Calculated properties

Si2CGe (I-42d)
functional: r2SCAN meta-GGA
lattice parameter a: 4.971 angstrom
cell parameter along the c axis: 9.643 angstrom
mass per unit volume: 3.925 g/cm^3
mean nearest-neighbour distance: 2.049 angstrom
minimum nearest-neighbour distance: 1.949 angstrom

Mn2SbBi (P-6m2), point defect Pb_Bi, with 25% lead
functional: DFT (PBE)
lattice parameter a: 4.190 angstrom
cell parameter along the c axis: 5.706 angstrom
average distance from the dopant site to its 6 nearest neighbors: 2.831 angstrom
change in average atomic volume: -0.716 %

B31 NiSi, point defect Sb_Si, 1 in every 16 substituted
functional: DFT (PBEsol)
lattice parameter a: 5.146 angstrom
lattice constant b: 3.392 angstrom
cell parameter along the c axis: 5.554 angstrom
average distance from the dopant site to its 8 nearest neighbors: 2.548 angstrom
change in average atomic volume: 2.735 %

Heusler FeCo2In, point defect Pt_Co, 1 in every 16 substituted
functional: DFT (PBEsol)
lattice parameter a: 5.919 angstrom
average distance from the dopant site to its 8 nearest neighbors: 2.638 angstrom
change in average atomic volume: 1.797 %

WC-type NbN, point defect S_N, with 12.5% sulfur
functional: DFT (PBEsol)
lattice parameter a: 2.986 angstrom
cell parameter along the c axis: 2.905 angstrom
average distance from the dopant site to its 6 nearest neighbors: 2.331 angstrom
change in average atomic volume: 5.381 %

Pb4SnS3Te2 (Fmm2), Sb substituting for S (site 1 of 3), 1 in 9
functional: r2SCAN meta-GGA
lattice parameter a: 6.212 angstrom
lattice constant b: 6.205 angstrom
cell parameter along the c axis: 31.44 angstrom
average distance from the dopant site to its 6 nearest neighbors: 3.132 angstrom
change in average atomic volume: 2.469 %

ordered Hf0.5Zr0.5O2 (P21/m)
functional: DFT (PBE)
lattice parameter a: 6.380 angstrom
lattice constant b: 3.613 angstrom
cell parameter along the c axis: 6.381 angstrom
mass per unit volume: 8.074 g/cm^3
mean nearest-neighbour distance: 2.075 angstrom
β angle of the conventional unit cell: 111.1 °

InGaSeTe (P-6m2)
functional: PBE+D3(BJ)
lattice parameter a: 4.063 angstrom
cell parameter along the c axis: 16.42 angstrom

β-quartz SiO2
functional: DFT (PBEsol)
lattice parameter a: 5.107 angstrom
cell parameter along the c axis: 5.588 angstrom
mass per unit volume: 2.372 g/cm^3
mean nearest-neighbour distance: 1.625 angstrom
mean Si–neighbor distance (4 nearest neighbors): 1.625 angstrom
observed: a = 5.01, c = 5.446 Å (β-quartz), density 2.533 g/cm³ (high quartz (hexagonal, called α in source), high-temperature form)

NbSiC2 (P3m1)
functional: r2SCAN meta-GGA
lattice parameter a: 3.206 angstrom
cell parameter along the c axis: 16.46 angstrom

Ti5CN4 (R-3m), point defect O_N (site 2 of 2), with 8.33% oxygen
functional: DFT (PBE)
lattice parameter a: 3.021 angstrom
cell parameter along the c axis: 37.03 angstrom
average distance from the dopant site to its 6 nearest neighbors: 2.241 angstrom
change in average atomic volume: 0.494 %

CuGaS2 (P4/mmm)
functional: DFT (PBEsol)
lattice parameter a: 3.537 angstrom
cell parameter along the c axis: 4.938 angstrom
mass per unit volume: 5.305 g/cm^3
mean nearest-neighbour distance: 2.469 angstrom
mean S–neighbor distance (6 nearest neighbors): 2.490 angstrom
observed: CuGaS2 (gallite, I-42d): density 4.35 g/cm³ (calculated from X-ray cell)

LaScSb (I4/mmm)
functional: DFT (PBEsol)
lattice parameter a: 4.482 angstrom
cell parameter along the c axis: 16.51 angstrom

CoNi3Si4 (Pm), point defect Fe_Co, +2% biaxial strain in the (100) plane (indexed on the ordered cell), 1 in 4
functional: DFT (PBEsol)
lattice parameter a: 5.044 angstrom
lattice constant b: 3.304 angstrom
cell parameter along the c axis: 5.738 angstrom
average distance from the dopant site to its 10 nearest neighbors: 2.459 angstrom
change in average atomic volume: -0.041 %

CdSnGe2Te2 (R3m)
functional: PBE+D3(BJ)
lattice parameter a: 4.190 angstrom
cell parameter along the c axis: 35.64 angstrom

HfPtSi (Pnma)
functional: DFT (PBEsol)
lattice parameter a: 6.541 angstrom
lattice constant b: 3.873 angstrom
cell parameter along the c axis: 7.504 angstrom
mass per unit volume: 14.04 g/cm^3
mean nearest-neighbour distance: 2.554 angstrom
minimum nearest-neighbour distance: 2.467 angstrom
observed: a = 6.544, b = 3.88, c = 7.5 Å (X-ray diffraction, on the paper's own axes)